| formula | space group | system | functional | remark | result | experiment |
|---|---|---|---|---|---|---|
| ordered Mg0.2Cd0.2Hg0.6Te | R3m, No. 160 | - | DFT-r2SCAN | without LO-TO splitting | maximum zone-center phonon frequency (no LO-TO splitting) 255 cm⁻¹ | - |
| Ni4MnGe3 | Im-3m, No. 229 | - | DFT-PBEsol | not the ground state | volume 12.0 A^3/atom | - |
| Hg2Zn2Se3S | C2 | - | r2SCAN+D3(BJ)-ATM | - | average electron effective mass 0.06 m_e | - |
| NbPt | P4/mmm, No. 123 | - | DFT-HSE06 | - | volume 15.9 A^3/atom | - |
| NiAg3In2 | P-3m1, No. 164 | - | DFT-r2SCAN | - | theoretical energy band gap 0.00 eV | - |
| ordered Sr0.25Ca0.75S | P4/mmm, No. 123 | +0.75% uniaxial deformation along [110] | BEEF-vdW | without LO-TO splitting | maximum zone-center phonon frequency (no LO-TO splitting) 282 cm⁻¹ | - |
| RbCdBiI6 | P312 | at 6 GPa | SCAN+rVV10 | - | volume 36.5 A^3/atom | - |
| BaCaAg2As2 | P-3m1 | +2% biaxial strain in the (11-20) plane | BEEF-vdW | - | volume 26.7 A^3/atom | - |
| CsBaBr3 | I4/mcm | - | SCAN+rVV10 | - | average electron effective mass 0.39 m_e | - |
| anti-NiAs-type NbN | - | -0.8% uniaxial deformation along [0001] | DFT (LDA) | - | volume 10.2 A^3/atom | unstrained NbN (P63/mmc): volume 10.55 Å³/atom (diffraction) |
| NaAlS2 | P-3m1, No. 164 | - | DFT-r2SCAN | - | volume 17.8 A^3/atom | - |
| CuPt-ordered Ga0.5Al0.5As | - | - | RPA@r2SCAN | - | E_form -0.55 eV/atom | - |
| MgScCu4 | F-43m | - | OFR2 | - | electronic DOS in a window of about ±0.2 eV centered on the Fermi energy 0.514 states/eV per atom | - |
| PdAu3N | Pm-3m, No. 221 | - | DFT-HSE06 | - | Voigt-Reuss-Hill Poisson ratio ν_VRH 0.381; polycrystalline longitudinal sound velocity 3.646 km/s; S-wave velocity of the polycrystalline material 1.601 km/s; ΘD (elastic) 215.6 K | - |
| TiVC2 | P4/mmm | - | PET-OMAD-S (machine-learned potential) | - | S-wave velocity of the polycrystalline material 5.577 km/s; ΘD (elastic) 875.1 K | - |
| ScNb5 | Cmmm, No. 65 | - | DFT-HSE06 | - | theoretical energy band gap 0.00 eV | - |
| Ga5AlN6 | P31m | - | DFT-PBEsol | - | E_form -0.73 eV/atom | - |
| BeZnSe2 | P3m1, No. 156 | - | WC | - | volume 19.6 A^3/atom | - |
| V2WO8 | Cm, No. 8 | - | DFT-HSE06 | - | theoretical energy band gap 2.67 eV | - |
| ordered Ba1.5Sr0.5ZnBiSb | Pm, No. 6 | - | DFT-r2SCAN | - | E_form -0.96 eV/atom | - |
| BaAgAuF6 | C2, No. 5 | - | vdW-DF-C09 | - | softest optical mode frequency at q = 0 (negative if unstable) 56.23 cm⁻¹ | - |
| Cd3Hg3Se5Te | P3m1, No. 156 | under biaxial strain of -1.5% in the (10-10) plane, other dimensions fixed | Stillinger-Weber (force field) | - | softest optical mode frequency at q = 0 (negative if unstable) 24.95 cm⁻¹ | - |
| hexagonal close-packed Ti | - | (10-10) biaxial strain, ε = -1.2% | EAM (force field) | - | volume 17.4 A^3/atom | unstrained Ti (P63/mmc): volume 17.66 Å³/atom (diffraction) |
| VPt3Zn2 | P4/mmm | - | DFT-r2SCAN | - | softest optical mode frequency at q = 0 (negative if unstable) 55.57 cm⁻¹ | - |